DFT results

## Cr2MgO4 in I41/amd
DFT (PBE) results
theoretical band gap: 1.51 eV
experiment: Cr2MgO4 (Fd-3m): band gap 3.1 eV (nanostructure)

## InN in F-43m, +2% [111] uniaxial strain, lateral dimensions fixed
HSEsol results
theoretical band gap: 0.23 eV
experiment: unstrained InN (zincblende, F-43m): band gap 0.61 eV (direct)

## Cr3Mo2N6W in Cm, -3% uniaxial strain parallel to [010]
DFT (PBEsol) results
theoretical band gap: 0.00 eV

## Cu2Mg in I4/mmm
r2SCAN meta-GGA results
theoretical band gap: 0.00 eV
experiment: Cu2Mg (Fd-3m): band gap 0 eV (metallic, no gap)

## AlIn4P5 in Imm2, -2.4% (100) biaxial strain, out-of-plane dimension fixed
HSE06@PBE results
theoretical band gap: 1.82 eV
experiment: Al0.2In0.8P (P63mc): band gap 1.8 eV (nanostructure, 300 K, broad cathodoluminescence peak assigned to the shell)

## Br3IMg2 in P3m1
r2SCAN meta-GGA results
theoretical band gap: 3.80 eV

## Al2AsBi in P-4m2
PBE+D3(BJ) results
remark: doubtful: the gap is so narrow that the bands may be crossed or inverted
theoretical band gap: 0.12 eV

## ZnBi2TiO6 in R3
DFT (PBE) results
theoretical band gap: 2.71 eV

## Co6Ge3HfSi3 in P-6m2, at 6 gigapascals
DFT-LDA results
theoretical band gap: 0.00 eV

## GaP
HSEsol results
theoretical band gap: 2.18 eV
experiment: band gap 2.25 eV (zincblende, indirect)

## CaH4Sn in P-6m2
DFT-LDA results
theoretical band gap: 0.00 eV

## alpha-NaFeO2-type NaInO2 in R-3m
HSE06@PBE results
theoretical band gap: 3.25 eV
experiment: band gap 3.85 eV (powder, diffuse reflectance)

## Mg2Sn2As3 in R3m, -3% biaxial strain in the (10-10) plane, other dimensions held
DFT (PBE) results
theoretical band gap: 0.00 eV

## InVO4 in I41/a, on the lattice of LuVO4
PBE0 results
theoretical band gap: 3.86 eV

## Pb3CGe2 in P3m1
DFT (PBE) results
theoretical band gap: 0.00 eV

## KLaO6SrTe in F-43m, lattice fixed to that of AgSrLaTeO6
HSE06 hybrid DFT results
theoretical band gap: 4.90 eV

## AgB2CuH8 in P3m1, lattice fixed to that of NaAgB2H8
DFT (PBE) results
theoretical band gap: 2.23 eV

## cubic ILi, at 3 gigapascals
DFT-LDA results
theoretical band gap: 4.28 eV
experiment: ILi (rock salt, Fm-3m) at ambient pressure: band gap 6.1 eV (mostly low-temperature values)

## Pd2GeSi in P21, -2.4% biaxial strain in the (001) plane
DFT-LDA results
theoretical band gap: 0.00 eV

## Si2TiV in Pmmm, applied [100]–[010] shear of +2.4%
r2SCAN meta-GGA results
theoretical band gap: 0.00 eV

## CdO2Zn in Cm, initial space group Cm, form 2
HSE06 hybrid DFT results
theoretical band gap: 1.54 eV

## SnSi3O8 in P2/m
GW (G₀W₀@PBE) results
theoretical band gap: 5.36 eV

## AlO3Y in R-3c
HSE06@PBE results
theoretical band gap: 7.06 eV

## CdZrO2Br2 in P4mm, at 1 GPa
DFT-LDA results
theoretical band gap: 1.24 eV

## Sr2ZrTiO6 in I4/m, +5.4% shear strain between [100] and [001]
DFT (PBEsol) results
theoretical band gap: 2.56 eV

## LuO6ScY2 in I-42m
r2SCAN meta-GGA results
theoretical band gap: 2.27 eV

## O6Si2Sn in C222, at 3 gigapascals
vdW-DF-C09 results
theoretical band gap: 3.38 eV

## AlGaInSb3 in Imm2
DFT (PBE) results
theoretical band gap: 0.24 eV

## 4H-CSi, +1.5% (0001) biaxial strain
DFT (PBE) results
theoretical band gap: 2.18 eV
experiment: unstrained CSi (4H, P63mc): band gap 3.26 eV (below 5 K)

## MoO6W in P21/m, P21/m chemical order, 0% hetero-pairs
r2SCAN meta-GGA results
theoretical band gap: 1.22 eV

## GeMgN2 in R3m
r2SCAN meta-GGA results
theoretical band gap: 0.39 eV
experiment: GeMgN2 (Pna21): band gap 4.28 eV (film, optical transmittance)

## GeO8Si2Sn in P3, +1.6% (0001) biaxial strain
HSE06@PBE results
theoretical band gap: 5.33 eV